First-principles data

Formula  Space group  Method  Result  experiment
MgBeSe$_{2}$  I-42d  the Bethe-Salpeter equation (on r2SCAN's bands)  binding energy of the lowest singlet exciton by the Bethe-Salpeter equation 0.163 eV; separation of the lowest singlet from the first that isn't dark 163 meV  -
YCdO$_{2}$Cl  P2/m  r2SCAN+U  energy of formation -2.58 eV/atom  -
KPdAlCl6  P-1  r2SCAN+rVV10  net moment 0.00 μB/atom  -
Heusler LiNi2Ge  Fm-3m  derived from the RPA on formation and cohesion (on PBEsol's orbitals)  formation energy per Li atom by the RPA -1.38 eV  -
Si$_{3}$I$_{6}$Cl$_{2}$  C2  rev-vdW-DF2  volume 37.0 Å³/atom  -
Sr$_{2}$FeTaO$_{6}$  P4/mbm  r2SCAN+U  volume 12.5 Å³/atom  Sr2FeTaO6 (P21/c): volume 12.57 Å³/atom (diffraction)
BaNiAs$_{2}$  Pmma  r2SCAN  net moment 0.00 μB/atom  -
RbGdSe2  R-3m  PBE  net moment 0.00 μB/atom  -